[GGA-PBEsol] ordered HgS0.5Se0.5 (P4/mmm): theoretical density = 9.797 g cm⁻³, average nearest-neighbor distance ⟨dNN⟩ = 2.772 angstrom, a-axis lattice constant = 3.920 angstrom, lattice constant c = 5.649 angstrom, average distance from the Hg site to its 6 nearest neighbors = 2.790 angstrom
[GGA-PBEsol] GaAuTe2 (I4/mcm): theoretical density = 8.597 g cm⁻³, average nearest-neighbor distance ⟨dNN⟩ = 2.807 angstrom, a-axis lattice constant = 8.497 angstrom, lattice constant c = 5.584 angstrom, average distance from the Au site to its 4 nearest neighbors = 2.807 angstrom
[GGA-PBE] Ta2ZrC3 (C2/m): theoretical density = 11.55 g cm⁻³, average nearest-neighbor distance ⟨dNN⟩ = 2.251 angstrom, a-axis lattice constant = 5.562 angstrom, length of lattice vector b = 9.631 angstrom, lattice constant c = 5.572 angstrom, β (conventional cell) = 109.5 deg
[GGA-PBEsol] cubic PbTiO3 (Pm-3m), started as Pmmm (remark: doubtful): theoretical density = 8.345 g cm⁻³; vs observed: PbTiO3 (tetragonal, P4mm): density 7.94 g/cm³ (calculated from crystal structure)
[GGA-PBEsol] Mg2Zr (Fd-3m): theoretical density = 3.599 g cm⁻³, average nearest-neighbor distance ⟨dNN⟩ = 2.999 angstrom, a-axis lattice constant = 8.022 angstrom, average distance from the Zr site to its 16 nearest neighbors = 3.363 angstrom
[r²SCAN+rVV10] GeSb2Se4 (R3m): theoretical density = 5.775 g cm⁻³, average nearest-neighbor distance ⟨dNN⟩ = 2.768 angstrom, a-axis lattice constant = 3.987 angstrom, lattice constant c = 39.60 angstrom, average first-shell bond length around the Se site = 2.893 angstrom
[GGA-PBE] LiBS2 (I-42d): theoretical density = 2.285 g cm⁻³, average nearest-neighbor distance ⟨dNN⟩ = 2.063 angstrom, a-axis lattice constant = 5.369 angstrom, lattice constant c = 8.256 angstrom, average distance from the Li site to its 4 nearest neighbors = 2.422 angstrom
[GGA-PBE] Fe2Ta (P63/mmc): theoretical density = 12.51 g cm⁻³, average nearest-neighbor distance ⟨dNN⟩ = 2.519 angstrom, a-axis lattice constant = 4.783 angstrom, lattice constant c = 7.842 angstrom, average distance from the Ta site to its 16 nearest neighbors = 2.838 angstrom; vs observed: a = 4.81, c = 7.86 Å (C14)
[GGA-PBE] Cr6RuPdN2 (P4/mmm): theoretical density = 8.018 g cm⁻³, average nearest-neighbor distance ⟨dNN⟩ = 2.070 angstrom, a-axis lattice constant = 3.820 angstrom, lattice constant c = 7.770 angstrom, average distance from the Cr site to its 2 nearest neighbors = 1.925 angstrom
[GGA-PBEsol] LaNbO4 (P2/c): theoretical density = 6.062 g cm⁻³, average nearest-neighbor distance ⟨dNN⟩ = 1.994 angstrom, a-axis lattice constant = 5.277 angstrom, length of lattice vector b = 5.664 angstrom, lattice constant c = 5.456 angstrom, β (conventional cell) = 96.39 deg; vs observed: LaNbO4 (monoclinic, C2/c): density 5.906 g/cm³ (powder, X-ray density, XRD unit cell)
[GGA-PBE] CuMgPBr (P4/mmm): theoretical density = 4.372 g cm⁻³, average nearest-neighbor distance ⟨dNN⟩ = 2.595 angstrom, a-axis lattice constant = 3.814 angstrom, lattice constant c = 5.190 angstrom, average distance from the P site to its 6 nearest neighbors = 2.663 angstrom
[GGA-PBE] Sc2YN3 (Immm): theoretical density = 4.838 g cm⁻³, average nearest-neighbor distance ⟨dNN⟩ = 2.280 angstrom, a-axis lattice constant = 3.283 angstrom, length of lattice vector b = 4.676 angstrom, lattice constant c = 9.874 angstrom, average distance from the Y site to its 6 nearest neighbors = 2.371 angstrom
[GGA-PBEsol] CrMnY2O6 (P-6m2): theoretical density = 5.165 g cm⁻³, average nearest-neighbor distance ⟨dNN⟩ = 1.986 angstrom, a-axis lattice constant = 3.506 angstrom, lattice constant c = 11.50 angstrom, average distance from the Cr site to its 5 nearest neighbors = 1.981 angstrom
[GGA-PBE] CrHg2O4 (I4/mmm): theoretical density = 9.379 g cm⁻³, average nearest-neighbor distance ⟨dNN⟩ = 2.076 angstrom, a-axis lattice constant = 3.566 angstrom, lattice constant c = 14.40 angstrom, average first-shell bond length around the Hg site = 2.544 angstrom
[GGA-PBEsol] Fe2SrAs2 (I4/mmm): theoretical density = 6.697 g cm⁻³, average nearest-neighbor distance ⟨dNN⟩ = 2.472 angstrom, a-axis lattice constant = 3.923 angstrom, lattice constant c = 11.25 angstrom, average distance from the Sr site to its 16 nearest neighbors = 3.326 angstrom; vs observed: density 6.098 g/cm³ (ThCr2Si2 type, single crystal, 250 K, single-crystal x-ray diffraction), a = 3.924, c = 12.364 Å (diffraction)
[GGA-PBEsol] Pb3C2Ge (Imm2): theoretical density = 8.931 g cm⁻³, average nearest-neighbor distance ⟨dNN⟩ = 2.375 angstrom, a-axis lattice constant = 3.861 angstrom, length of lattice vector b = 11.99 angstrom, lattice constant c = 5.770 angstrom, average first-shell bond length around the Pb site = 2.326 angstrom
[GGA-PBE] Hf3Si3N8 (Imm2): theoretical density = 7.393 g cm⁻³, average nearest-neighbor distance ⟨dNN⟩ = 1.810 angstrom, a-axis lattice constant = 6.309 angstrom, length of lattice vector b = 6.977 angstrom, lattice constant c = 7.468 angstrom, average first-shell bond length around the Hf site = 2.199 angstrom
[GGA-PBE] CuAsSe2 (R3m): theoretical density = 5.026 g cm⁻³, average nearest-neighbor distance ⟨dNN⟩ = 2.423 angstrom, a-axis lattice constant = 4.390 angstrom, lattice constant c = 17.60 angstrom, average distance from the As site to its 4 nearest neighbors = 2.545 angstrom; vs observed: CuAsSe2 (R3m): a = 4.05, c = 19.72 Å (film, electron diffraction)
[LDA] hcp V (remark: doubtful): theoretical density = 6.546 g cm⁻³; vs observed: V (Im-3m): density 6 g/cm³ (298 K)
[GGA-PBEsol] ordered Hf0.5Ti0.5C (Pmmn): theoretical density = 9.348 g cm⁻³, average nearest-neighbor distance ⟨dNN⟩ = 2.194 angstrom, a-axis lattice constant = 3.154 angstrom, length of lattice vector b = 4.477 angstrom, lattice constant c = 6.299 angstrom, average distance from the C site to its 9 nearest neighbors = 2.519 angstrom
[GGA-PBEsol] PdCs2F6 (Fm-3m): theoretical density = 4.491 g cm⁻³, average nearest-neighbor distance ⟨dNN⟩ = 2.207 angstrom, a-axis lattice constant = 8.959 angstrom, average distance from the Cs site to its 12 nearest neighbors = 3.183 angstrom; vs observed: a = 9 Å (diffraction)
[GGA-PBEsol] rock-salt NaCl (Fm-3m): theoretical density = 2.216 g cm⁻³, average nearest-neighbor distance ⟨dNN⟩ = 2.798 angstrom, a-axis lattice constant = 5.595 angstrom, average distance from the Na site to its 6 nearest neighbors = 2.798 angstrom; vs observed: density 2.165 g/cm³ (rock salt), a = 5.639 Å (single crystal, equal to 2d of 200 planes)
[GGA-PBE] Pb2BiAsS6 (C2/m): theoretical density = 5.889 g cm⁻³, average nearest-neighbor distance ⟨dNN⟩ = 2.577 angstrom, a-axis lattice constant = 11.75 angstrom, length of lattice vector b = 7.094 angstrom, lattice constant c = 7.088 angstrom, β (conventional cell) = 121.8 deg
[GGA-PBEsol] BaReSbBi (I4/mmm): theoretical density = 9.655 g cm⁻³, average nearest-neighbor distance ⟨dNN⟩ = 2.996 angstrom, a-axis lattice constant = 4.267 angstrom, lattice constant c = 24.72 angstrom, average distance from the Ba site to its 12 nearest neighbors = 3.659 angstrom